Computed values

GW (G₀W₀@PBE) run on Ca4MgTe5 in R-3m, at 1.5 GPa finished: calculated band gap = 2.55 eV
rev-vdW-DF2 run on Sc3Lu3P2As3Sb in Cm finished: calculated band gap = 0.00 eV
vdW-DF3-opt2 run on C6H14N2O10 in P-1 finished: average electron effective mass = 4.95 mₑ
RS-DDH run on PbCO3 in R32, on the lattice of BaCO3 finished: calculated direct band gap = 5.371 eV [measured: unstrained PbCO3 (Pnma): band gap = 4.4 eV]
r²SCAN run on SnGe4SiN8 in I-4 finished: bulk modulus B = 201 GPa
GGA-PBEsol run on AlGaPAs in Pmm2 finished: static dielectric constant = 12.5
GGA-PBEsol run on MoLi6O6 in R-3 finished: lowest optical-branch frequency at the BZ center (negative for an imaginary mode) = 189.6 cm-1, mean clamped-ion dielectric constant = 3.978, n_avg (long-wavelength limit, mean over directions) = 1.994, linear birefringence (e-ray index minus o-ray index) = -0.026
HLE16 run on anti-Ruddlesden–Popper Bi2Ca4O finished: hole effective mass (harmonic mean over directions) = 0.252 mₑ
GGA-PBEsol run on SiO2 in Fd-3m finished: volume = 17.1 Å3/atom [measured: volume = 15.04 Å³/atom (diffraction)]
HSE run on NiSrO3 in P6_3mc, -0.75% biaxial strain in the (11-20) plane finished: calculated band gap = 3.05 eV
r2SCAN+rVV10+SOC run on NbNa3Se2Te2 in Fmm2 finished: hole effective mass (harmonic mean over directions) = 0.498 mₑ
r²SCAN run on PbMnSr in P4/nmm (remark: not the ground state) finished: total magnetic moment per atom = 1.54 μB per atom
HSE run on Ru12AlSi3 in P4/mmm finished: volume = 13.1 Å3/atom
OFR2 run on Al8N4AsP3 in Cm, +2.25% uniaxial strain along [010] finished: E_strain = 4.523 meV atom⁻¹, uniaxial tensile stress (negative in compression) = 4.153 GPa
optB88-vdW run on InV2O6 in C2/m finished: near-Fermi-level density of states (DOS, window half-width ≈ 0.2 eV) = 0.331 states/eV per atom, spin polarization ratio near the Fermi energy = 94.81 %, largest on-site spin moment = 0.492 μ_B
vdW-DF2 run on Al5Co6Ta in Cmmm finished: calculated band gap = 0.00 eV
HSE run on ScCsTe2 in P6_3/mmc, on the lattice of RbScTe2 finished: calculated direct band gap = 2.401 eV, hole effective mass (harmonic mean over directions) = 0.372 mₑ
GW (G₀W₀@r2SCAN) run on GeBr3 in R-3, on the lattice of GeI3 finished: calculated band gap = 5.75 eV
GW (G₀W₀@r2SCAN) run on chalcopyrite MgSiP2, -4.5% uniaxial strain along [110], other dimensions held finished: calculated band gap = 2.16 eV [measured: unstrained MgSiP2 (I-42d): band gap = 2.2 eV]
optPBE-vdW run on HgBeGe2As4 in I-42m finished: calculated band gap = 0.00 eV
BLYP run on V6NO in R-3 (remark: doubtful: it includes the strain energy of another functional's geometry) finished: formation enthalpy = -0.76 eV atom⁻¹
HSE run on NiBr2 in Pa-3 (remark: not the ground state; doubtful) finished: volume = 20.0 Å3/atom [measured: NiBr2 (R-3m): volume = 24.21 Å³/atom (diffraction)]
PET-OMat-S (machine-learned potential) run on AlCoRuW in Pmmm finished: formation enthalpy = -0.18 eV atom⁻¹
DD-r2SCANH run on Pb2HgS2Br2 in C2/m finished: calculated band gap = 3.14 eV
PBEsol+U run on AuGdOSe in P4/nmm (remark: doubtful: the gap is so narrow that the bands may be inverted) finished: average electron effective mass = 0.11 mₑ
PET-OMAD-S+D3(BJ) (machine-learned potential) run on GaBiTeO6 in P312 finished: G_Hill = 62.28 GPa, modulus of elasticity (Hill average) = 163.1 GPa, elastic stiffness c11 = 257.3 GPa, elastic stiffness c12 = 123.1 GPa, elastic stiffness c13 = 97.79 GPa, elastic stiffness c33 = 169.1 GPa
LDA run on Al2CaS4 in I422, +0.8% uniaxial strain along [100] finished: calculated band gap = 3.22 eV [measured: unstrained Al2CaS4 (Fddd): band gap = 4.63 eV (single crystal, 300 K, optical energy gap)]
LDA run on ordered Sn0.75Ge0.25Te in P2/c, +3% uniaxial strain along [001] finished: optical reflectivity at a wavelength of 589 nm = 72.78 %, refractive index at 589 nm = 3.292, k (589 nm) = 5.472, refractive index at 193 nm = 1.363, k (193 nm) = 1.890
MACE-MPA-0 (machine-learned potential) run on Ba3P2O2S6 in P-3m1 (remark: without LO-TO splitting) finished: maximum zone-center phonon frequency (no LO-TO splitting) = 1024 cm-1
GGA-PBEsol run on Cu2AlGaTe4 in Pc finished: formation enthalpy = -0.27 eV atom⁻¹
HSE run on Hg2NI in P63/mmc, on the lattice of Hg2NBr finished: calculated direct band gap = 2.066 eV, hole effective mass (harmonic mean over directions) = 0.558 mₑ
r2SCAN+D3(BJ) run on BiLiO2 in P2_1/m finished: calculated direct band gap = 2.780 eV